First-principles data

1. TiPt2O6 (space group P-31m), on the lattice of HfPt2O6: HSE06 calculated smallest direct gap 2.257 eV
2. As2 Ga5 P2 Sb1 (space group Imm2): HSE06 calculated smallest direct gap 1.312 eV
3. P2 Sn1 Zn1 (space group P-4m2), biaxial ε∥ = +1.6%, (001) plane: LDA (VWN) calculated smallest direct gap 0.330 eV [experimental value: unstrained P2 Sn1 Zn1 (chalcopyrite, I-42d): band gap 1.45 eV]
4. Al2 B3 N5 (space group Imm2), under 6 GPa: HSE06 calculated smallest direct gap 4.619 eV
5. Cd1 Mg2 S4 Zn1 (space group P-42m): r2SCAN calculated smallest direct gap 2.908 eV
6. Br1 H1 O1 Sr1 (space group P6_3mc): DD-r²SCANH calculated smallest direct gap 7.506 eV
7. Cd1 Mg1 P4 Si2 (space group I-4), biaxial ε∥ = -2.4%, (001) plane: HSE06 calculated smallest direct gap 2.367 eV, elastic strain energy 8.055 meV per atom, average in-plane stress (σxx + σyy)/2 (tensile > 0) -2.628 GPa
8. C2 Mg1 (space group P4_2/mnm), biaxial ε∥ = +0.5%, (001) plane: TASK calculated smallest direct gap 3.758 eV
9. chalcopyrite ZnGeAs2 (space group I-42d), uniaxial strain ε = -1% along [100]: r2SCAN calculated smallest direct gap 0.643 eV [experimental value: unstrained ZnGeAs2 (chalcopyrite, I-42d): band gap 1.15 eV (300 K)]
10. Mg3ZnSe2Te2 (space group R3m), on the lattice of Cd3ZnSe2Te2: HSE06 calculated smallest direct gap 2.055 eV
11. As1 P11 Sr4 (space group P1): optB88-vdW calculated smallest direct gap 1.538 eV
12. Ga1 In1 S2 (space group Pmn2_1): HSE06 calculated smallest direct gap 2.648 eV
13. Pt1 Se1 Sr2 (space group R-3m), keeping the Ba2PtSe lattice: r2SCAN calculated smallest direct gap 1.476 eV
14. Sn1 Sr2 (space group Fm-3m), under 8 GPa: r²SCANh calculated smallest direct gap 0.791 eV
15. Ag1 Cu1 Hg1 Si1 Te4 (space group I-4): HISS calculated smallest direct gap 1.009 eV
16. Cl1 F2 Rb1 (space group R-3m), keeping the CsClF2 lattice: r²SCAN+D4 calculated smallest direct gap 4.139 eV
17. antifluorite Mg2Si, biaxial ε∥ = +1%, (110) plane: r2SCAN calculated smallest direct gap 2.346 eV [experimental value: unstrained Mg2Si (Fm-3m): smallest direct gap 2.17 eV (roughly, at 77 K, by reflectivity)]
18. As2 Ca2 Sr1 (space group P-3m1), (0001) biaxial strain, ε∥ = +2.4%, ε⊥ = 0: optB88-vdW calculated smallest direct gap 1.489 eV
19. Ba2 F6 Mg1 (space group I4/mmm), (001) biaxial strain, ε∥ = +1.5%, ε⊥ = 0: B1WC calculated smallest direct gap 8.617 eV
20. B1 Ga1 N1 P1 (space group P3m1), biaxial ε∥ = -3.6%, (0001) plane: GW (G0W0 from PBE) calculated smallest direct gap 1.476 eV
21. CuAgS4O10 (space group P-1): HISS calculated smallest direct gap 0.355 eV
22. Al2InGa2As5 (space group Cm), -2.4% biaxial strain in the (010) plane: r2SCAN calculated smallest direct gap 1.240 eV
23. Ge1 Si3 (space group R3m), (0001) biaxial strain, ε∥ = +1.6%, ε⊥ = 0: r2SCAN calculated smallest direct gap 1.133 eV
24. Mg5 S3 Se2 (space group Cm), (001) biaxial strain, ε∥ = +2.4%, ε⊥ = 0: DD-PBE0 calculated smallest direct gap 4.373 eV